Computed values

According to DFT-PBEsol, rocksalt TlCl ((110) in-plane biaxial strain of -2%) has a static dielectric constant of 19. Measurements on unstrained TlCl (phase not stated) find a static permittivity of 31.9 (at 1 MHz).

According to rVV10, C4H9NO4Se in Pc (+1.6% biaxial strain in the (001) plane, other dimensions held) has a hole mass (harmonic mean over directions) of 2.479 m_e, an energy relative to the unstrained cell of 0.599 meV/atom and a mean in-plane stress, positive in tension of 0.591 GPa.

At the DFT-PBEsol level, PtAgF6 in P-31c shows a density of states within about 0.4 eV of the Fermi level of 0.775 states/eV per atom and an energy relative to the R-3 structure of 6.22 meV/atom.

According to PET-MAD-S 1.6+D3(BJ) (machine-learned potential), Hg1 Mg1 Se4 Zn2 in I-4 has a volume of 25 Å³ per atom.

According to DFT-PBEsol, Nb2 Ru5 Ta2 in Immm has an elastic Debye temperature of 377.7 K.

According to hybrid DFT (HSE06), La2 Li1 Mg1 Rh2 Si4 in C222 (remark: doubtful: it includes the strain energy of another functional's geometry) has a formation energy of -0.8 eV per atom.

At the PET-OMat-S (machine-learned potential) level, Sn1 Te3 in P4/nmm shows a bulk modulus of 44 GPa.

According to DFT (LDA), Hf4C2AsSe in P-6m2 has a density of states within about 0.2 eV of the Fermi level of 0.332 states/eV per atom.

At the DFT-PBEsol level, Al2 Fe9 Ge1 in P-3m1 shows a transverse speed of sound in a polycrystal of 3.077 km/s and an elastic Debye temperature of 453.7 K.

According to DFT (r2SCAN), Ag1 Te2 Y1 in C2/m has a transverse speed of sound in a polycrystal of 1.698 km/s and an elastic Debye temperature of 179.1 K.

According to DFT (LDA), Sc4Ru3Pd in I41/amd (remark: doubtful: it includes the strain energy of another functional's geometry) has a formation energy of -0.7 eV per atom.

At the DFT (r2SCAN) level, VRh in Cmmm (-2.25% uniaxial strain along [010], other dimensions held) (remark: doubtful) shows an energy relative to the unstrained cell of 8.827 meV/atom.

At the DFT (LDA) level, Ca1 Ni1 Si2 in Cmcm shows a density of states within about 0.2 eV of the Fermi level of 0.402 states/eV per atom.

At the DFT-PBEsol level, chalcopyrite AgGaSe$_{2}$ ([001], [110] shear strain component = +2.25%) shows a median energy of the optical transitions of 3.755 eV, an energy relative to the unstrained cell of 0.898 meV/atom and a shear stress of 0.517 GPa.

At the DFT-PBEsol level, Cs1 F6 La1 Zn1 in P312 shows an elastic constant C33 of 24.03 GPa, an elastic constant C44 of 9.20 GPa, a Poisson's ratio (Hill average) of 0.345, a longitudinal speed of sound in a polycrystal of 3.065 km/s, a transverse speed of sound in a polycrystal of 1.491 km/s and an elastic Debye temperature of 180.3 K.

At the SevenNet-l3i5 (machine-learned potential) level, Al1 Cr3 N2 in P6$_{3}$/mmc (in the unit cell of Ti$_{3}$AlN$_{2}$) shows an elastic constant C44 of 22.69 GPa, a Poisson's ratio (Hill average) of 0.389, a longitudinal speed of sound in a polycrystal of 6.329 km/s, a transverse speed of sound in a polycrystal of 2.698 km/s and an elastic Debye temperature of 396.7 K.

According to DFT-PBEsol, Ac2 Hf1 N2 Te2 in I4/mmm has an extinction coefficient at 193 nm of 2.192.

According to DFT (LDA), Fe3Al2Sn in P-3m1 has an orbital moment of the most magnetic element of 0.020 μB, a Poisson's ratio (Hill average) of 0.271, a longitudinal speed of sound in a polycrystal of 6.681 km/s, a transverse speed of sound in a polycrystal of 3.747 km/s and an elastic Debye temperature of 540.2 K.

According to DFT-PBEsol, ScSi2 in P6/mmm has a density of states within about 0.2 eV of the Fermi level of 0.577 states/eV per atom, a mean Fermi velocity of 6.387 10⁵ m/s and an energy relative to the Cmcm structure of 161.8 meV/atom.

At the AM05 level, Ca3 N3 Ni1 in Cmcm (remark: doubtful: the smearing may have much effect on the result) shows a spin polarisation near the Fermi level of -9.37 % and a largest spin moment on one atom of 0.311 μB.

At the DFT-PBEsol level, Ge1 Si1 in R3m shows a volume of 21 Å³ per atom.

At the DFT-PBEsol level, TlSbTe2 in R-3m shows a calculated band gap of 0.0 eV.

At the DFT (LDA) level, PuRh3 in Pm-3m shows a lowest optical phonon at the zone centre (negative if imaginary) of 99.57 cm⁻¹.

According to vdW-DF-cx+U, Gd2C in R-3m has a magnetic moment of 5.1 μB per atom. Experiment gives it a saturation moment per atom of 5.2 μB (anti-CdCl2-type layered rhombohedral, single crystal, 2 K, vibrating sample magnetometry).

According to DFT (LDA), WNi8 in I4/mmm has a density of states within about 0.2 eV of the Fermi level of 1.144 states/eV per atom.

At the r2SCAN-L level, TiNiAgAl in F-43m shows a calculated band gap of 0.0 eV.

At the optB88-vdW level, Ge2 H4 O2 S1 Se1 in Pc (at p = 2 GPa) shows a calculated smallest direct gap of 2.710 eV.

At the hybrid DFT (HSE06) level, Nb1 Se4 Y1 in I4$_{1}$/a (at p = 6 GPa) shows a calculated smallest direct gap of 1.015 eV.

According to DFT (r2SCAN), N1 V6 Zn2 in P4/mmm (in the unit cell of Ni$_{6}$Zn$_{2}$N) has a mean distance to the nearest neighbour of 2.154 Å and a mean distance from the V site to its first shell of neighbours of 2.397 Å.

At the PET-OMat-S (machine-learned potential) level, Cu5 Ni1 Ru2 in Pmmm shows a volume of 12 Å³ per atom.

According to DFT-PBEsol, Al1 Co6 Mg5 in Immm has a lowest optical phonon at the zone centre (negative if imaginary) of -43.44 cm⁻¹.

According to GW (G0W0@PBEsol), okayamalite (Ca$_{2}$B$_{2}$SiO$_{7}$) has a calculated band gap of 8.3 eV.